When Sc2GeO5 (C2/c) (+2% uniaxial strain along [010], other dimensions held) is calculated with DFT-HSE06, the calculated smallest direct gap is 6.048 eV.

We ran Stillinger-Weber (force field) on 6H-ZnS (P63mc) (-3% uniaxial strain along [11-20]) and found that its volume is 19.6 Å³/atom. In the lab, unstrained ZnS (10-layer polytype, P63mc) shows a volume of 19.76 Å³/atom (diffraction).